{"formula": "tetragonal Sc4Au3Zn intermetallic", "sg": "P4/mmm", "xc": "DFT-PBEsol", "volume [Å³ per atom]": 18.6}
{"formula": "rhombohedral Hf2NiAl3 intermetallic", "sg": "R-3m", "xc": "DFT-PBEsol", "volume [Å³ per atom]": 15.9}
{"formula": "trigonal IrNi3Cu6Al2 intermetallic", "sg": "P3m1", "xc": "DFT-PBEsol", "volume [Å³ per atom]": 11.7}
{"formula": "rhombohedral Hg2Mg5Se3Te4", "sg": "R3m", "xc": "DFT-PBEsol", "volume [Å³ per atom]": 30.6}
{"formula": "tetragonal calcium lead telluride (CaPb4Te5)", "sg": "I4/m", "xc": "DFT (r2SCAN)", "volume [Å³ per atom]": 34.6}
{"formula": "FeSn8", "sg": "P-62m", "xc": "PET-OMat-S (machine-learned potential)", "volume [Å³ per atom]": 25.4}
{"formula": "trigonal sodium lithium iridium hydride (NaLi2IrH6)", "sg": "P-3m1", "xc": "DFT (LDA)", "volume [Å³ per atom]": 10.9}
{"formula": "rhombohedral tantalum niobium vanadium carbide (Ta2Nb2VC5)", "sg": "R3m", "xc": "MACE-MPA-0 (machine-learned potential)", "volume [Å³ per atom]": 10.9}
{"formula": "rhombohedral manganese silicide (Mn6Si)", "sg": "R-3m", "xc": "DFT (r2SCAN)", "remark": "doubtful", "volume [Å³ per atom]": 13.8}
{"formula": "tetragonal Ti2Nb3Ru5 intermetallic", "sg": "P4/mmm", "xc": "PET-OMat-S (machine-learned potential)", "volume [Å³ per atom]": 15.5}
{"formula": "A15 AuV3", "sg": "Pm-3n", "case": "ε_[001] = -1%, uniaxial", "xc": "MS-PBEl", "volume [Å³ per atom]": 14.1, "experimental value": "unstrained AuV3 (Pm-3m): volume 15.57 Å³/atom (diffraction)"}
{"formula": "Ta5Nb4", "sg": "Fmmm", "case": "-0.75% uniaxial strain along [010]", "xc": "hybrid DFT (HSE06)", "volume [Å³ per atom]": 17.9}
{"formula": "TiNb3Co7Pt", "sg": "R3m", "xc": "DFT-PBEsol", "volume [Å³ per atom]": 12.6}
{"formula": "monoclinic W4CuAgGa2 intermetallic", "sg": "Pm", "case": "+1.5% biaxial strain parallel to (001)", "xc": "hybrid DFT (HSE06)", "volume [Å³ per atom]": 15.8}
{"formula": "C6F15P", "sg": "R-3", "case": "at 6 GPa", "xc": "HSE06+D3", "volume [Å³ per atom]": 10.2, "experimental value": "C6F15P (R-3) at ambient pressure: volume 12.85 Å³/atom (100 K, diffraction)"}
{"formula": "triclinic C18H14O2Se2", "sg": "P-1", "case": "+3% biaxial strain parallel to (001)", "xc": "r2SCAN+D4", "volume [Å³ per atom]": 11.1}
{"formula": "tetragonal Sc5Ir4Ga intermetallic", "sg": "P4/mmm", "xc": "vdW-DF2", "volume [Å³ per atom]": 18.3}
{"formula": "orthorhombic strontium gallate (SrGa2O4)", "sg": "Pnma", "xc": "DFT (r2SCAN)", "volume [Å³ per atom]": 11.1, "experimental value": "SrGa2O4 (P21/c): volume 14.42 Å³/atom (diffraction)"}
{"formula": "monoclinic HfS3SeSn", "sg": "Cm", "xc": "r2SCAN+D3(BJ)", "volume [Å³ per atom]": 23.7}
{"formula": "Sn2Hg2SeTe3", "sg": "Cmmm", "xc": "DFT-PBEsol", "volume [Å³ per atom]": 27.8}
{"formula": "tetragonal cerium ruthenium arsenide (CeRu2As2)", "sg": "I4/mmm", "case": "+2% biaxial strain parallel to (001)", "xc": "DFT-PBEsol", "volume [Å³ per atom]": 17.9}
{"formula": "rhombohedral Sb3ScSe6", "sg": "R-3m", "case": "R3m configuration, 0% heteroatomic pairs", "xc": "rev-vdW-DF2", "volume [Å³ per atom]": 26.4}
{"formula": "orthorhombic TiCuAg3Al intermetallic", "sg": "Amm2", "xc": "SOGGA", "volume [Å³ per atom]": 15.1}
{"formula": "AlNbO4", "sg": "P21212", "xc": "SevenNet-l3i5 (machine-learned potential)", "volume [Å³ per atom]": 10.6}
{"formula": "monoclinic rubidium copper silver selenide (RbCuAg2Se2)", "sg": "C2/m", "xc": "PET-OMat-S (machine-learned potential)", "volume [Å³ per atom]": 31.6}
{"formula": "hexagonal MnNi6Mg intermetallic", "sg": "P-6m2", "xc": "PET-OMat-S (machine-learned potential)", "volume [Å³ per atom]": 11.6}
{"formula": "tetragonal TaMn2In intermetallic", "sg": "P4/mmm", "case": "alternating spin-up and spin-down (100) planes", "xc": "DFT-PBEsol", "volume [Å³ per atom]": 14.8}
{"formula": "monoclinic Na2SeSnTe", "sg": "P21/m", "xc": "PET-OMat-S (machine-learned potential)", "volume [Å³ per atom]": 33.8}
{"formula": "Pt2Pd3Si4", "sg": "P3m1", "case": "at 5 GPa", "xc": "HISS", "volume [Å³ per atom]": 15.2}
{"formula": "Hf2WS5Te", "sg": "P3m1", "xc": "r2SCAN+rVV10", "volume [Å³ per atom]": 21.9}
{"formula": "MnNbS4", "sg": "P2/m", "xc": "rev-vdW-DF2", "volume [Å³ per atom]": 18.5}
{"formula": "HgHfO3", "sg": "R-3", "case": "at 6 GPa", "xc": "DFT-PBEsol", "volume [Å³ per atom]": 12.9}